Simulation summary

Calculations on Cu substituting for Sn (site 1 of 2) in CdSn3Te4 (P4/mmm) (1 in 12) with BEEF-vdW yield a near-Fermi-level density of states (DOS, window half-width ≈ 0.4 eV) of 0.291 states/eV per atom.
With rVV10, we obtain for a neutral missing Pt atom (site 1 of 4) in TiPt4Se8Te2 (P3m1) (supercell of 45 atoms) a near-Fermi-level density of states (DOS, window half-width ≈ 0.4 eV) of 0.462 states/eV per atom, a net μ_spin per cell of 0.000 μ_B and a largest local spin magnetic moment μ_spin of 0.000 μ_B.
Calculations on neutral Sr on the Mg site (site 1 of 3) in SrMg6Al2 (P4/mmm) (supercell of 72 atoms) with HISS yield a near-Fermi-level density of states (DOS, window half-width ≈ 0.4 eV) of 0.356 states/eV per atom.
With TM, we obtain for Ca replacing In (3-fold site) in In3Se4 (R-3m) (1 out of 12) (remark: doubtful: it includes the strain energy of another functional's geometry) a substitution energy E_sub of -2.46 eV.
Calculations on HfIr3 (Pm-3m) with DFT (r2SCAN) yield a bulk modulus K of 304 GPa. When it is measured, the bulk modulus is 297.9 GPa (sound velocity).
Calculations on Mg2AgInS4 (Cm) with HSEsol yield a computed bandgap of 1.63 eV.
Calculations on the AuCu3Sn2Bi2 (11-20) surface (P3m1) (4.3 Å slab) with EV93 yield a workfunction of 3.71 eV.
With r2SCAN+D3(BJ)-ATM, we obtain for BiAlTe3 (P21/m) a m_e* of 0.23 m_0.